Q: What does PET-OMAD-S+D3(BJ) (machine-learned potential) give for monoclinic KNaCu$_2$Te$_2$ in #12?
A: The volume per atom is 23.4 Å³ per atom.

Q: What does GGA-PBEsol give for tetragonal MgPt$_2$In in #139?
A: The volume per atom is 16.3 Å³ per atom.

Task: estimate the HSE result for chalcopyrite AgAlTe$_2$.
Answer: volume per atom 30.8 Å³ per atom
Experiment gives it a volume of 29.31 Å³/atom (diffraction).

Q: What does PET-OMat-S (machine-learned potential) give for trigonal La$_2$O$_2$Se in #164?
A: The volume per atom is 20.9 Å³ per atom.
As measured, it has a volume of 20.44 Å³/atom (diffraction).